Simulation summary

| crystal | space group | system | method | remark | result | measured |
|---|---|---|---|---|---|---|
| Fe2Sb2O7 | C2/m | - | PBEsol+SOC | not the ground state | net magnetic moment μ 0.75 Bohr magnetons per atom | - |
| HgPb2SeTe2 | Imm2 | - | DFT-LDA | - | density of states within about 0.2 eV of the Fermi energy 0.327 states/eV per atom | - |
| CaCl4 | P-1 | - | DD-PBE0 | - | computed bandgap energy 5.01 eV | - |
| Cd4BeS2Se3 | R3m | - | r2SCAN+D3(BJ)-ATM | doubtful | relative permittivity εr (electronic contribution, averaged over directions) 6.004; orientationally averaged refractive index in the long-wavelength limit 2.450 | - |
| BiBaLi | P-6m2 | - | rev-vdW-DF2 | - | computed lowest direct band-gap energy E_dir 0.348 eV | - |
| Sb2Se2Te | R3m | - | PET-MAD-S 1.6+D3(BJ) (machine-learned potential) | - | volume per atom 28.9 Å³/atom | volume = 28.79 Å³/atom (diffraction) |
| GeS2 | I-42d | under uniaxial strain of +2.4% in the [110] direction | DFT (PBEsol) | - | lowest ω_opt(Γ) (< 0 if imaginary) 86.55 cm^-1 | - |
| Zr2Pd | I4/mcm | - | r2SCAN meta-GGA | - | E_form -0.49 eV atom⁻¹ | - |
| Zn4HfMg | P6/mmm | - | DFT (PBEsol) | - | bulk resistivity at room temperature 11.0 μΩ cm | - |
| Ni2PtCo2 | C2/m | - | SevenNet-0 (machine-learned potential) | - | E_form -0.03 eV atom⁻¹ | - |
| half-Heusler SnNiTi | - | - | PET-OMAD-S (machine-learned potential) | - | incompressibility 125 GPa | bulk modulus = 124.9 GPa |
| W7Ru | C2/m | - | HSE06 hybrid DFT | - | volume per atom 15.5 Å³/atom | - |
| Sn2CdPb3Te6 | Amm2 | - | r2SCAN meta-GGA | - | cell parameter a 6.427 Å; unit-cell edge length b 6.434 Å; c 19.18 Å; theoretical density 7.271 g/cm^3; nearest-neighbor distance averaged over all atoms 3.109 Å | - |
| SnLi4SiS6 | Cm | - | SevenNet-0+D3(BJ) (machine-learned potential) | - | incompressibility 35 GPa | - |
| CuPdLaCa | Amm2 | - | MACE-MPA-0 (machine-learned potential) | - | incompressibility 45 GPa | - |
| NiTi6As2 | P-62m | - | SCAN+rVV10 | - | volume per atom 15.4 Å³/atom | - |
| HgTe | P4_2/mnm | biaxial ε∥ = +1%, (001) plane | PBE0 | - | E(ε) − E(0) 1.253 meV/atom; mean in-plane stress (negative in compression) 0.541 GPa | - |
| PbCa2 | Fm-3m | - | DFT (PBEsol) | - | volume per atom 35.6 Å³/atom | - |
| BaSn2Te3 | P-3m1 | - | BLYP | - | E_form -0.85 eV atom⁻¹ | - |
| CdGaSbSe | R3m | - | PET-OMAD-S (machine-learned potential) | - | volume per atom 28.3 Å³/atom | - |
| LiH2N | P-42_1m | - | r2SCAN+D3(BJ) | doubtful: two programs disagree under rev-vdW-DF2 | c 4.519 Å | - |
| SnGe4Si | Imm2 | at a pressure of 1.5 GPa | QSGW | - | computed bandgap energy 0.87 eV | - |
| In6PAs4Sb | Pmm2 | - | PET-OMAD-S (machine-learned potential) | - | shear modulus (VRH average) 24.32 GPa; VRH Young's modulus 63.22 GPa; νH 0.300; HV (empirical estimate) 3.672 GPa; aggregate compressional wave velocity VP 3.936 km/s; S-wave velocity of the polycrystalline material 2.104 km/s | - |
| WMg3N3 | Cmcm | - | HSE12s | - | volume per atom 11.3 Å³/atom | - |
| Pd2Ni2GeSi | P4mm | - | DFT (PBEsol) | - | density of states within about 0.4 eV of the Fermi energy 0.208 states/eV per atom; maximum zone-centre vibrational frequency of the computational cell 415.9 cm^-1 | - |
| NiSr2BaSi2O8 | P-3m1 | - | MACE-MPA-0 (machine-learned potential) | - | incompressibility 104 GPa | - |
| AlCuTi2 | Amm2 | same cell size and shape as Sc2CuAl | vdW-DF3-opt2 | - | density of states within about 0.2 eV of the Fermi energy 1.441 states/eV per atom; average vF 1.843 10⁵ m/s | - |
| Au3SF2 | Immm | - | rVV10 | without LO-TO splitting | maximum zone-center phonon frequency (no LO-TO splitting) 291 cm^-1 | - |
| AlBP2 | Pmn2_1 | - | LC-ωPBE | - | computed lowest direct band-gap energy E_dir 6.053 eV | - |
| Ga2Te4S | C2/m | - | HSE06+D3(BJ) | doubtful: the cell and its end members may not have kept one structure | mixing energy relative to Ga2Te5 and Ga2S5 in the C2/m structure 125.0 meV/atom | - |
| Al6P5As | P3m1 | - | BEEF-vdW | - | E_form -0.62 eV atom⁻¹ | - |
| Zn2Si | Fm-3m | - | DFT-LDA | - | lowest ω_opt(Γ) (< 0 if imaginary) 138.0 cm^-1 | - |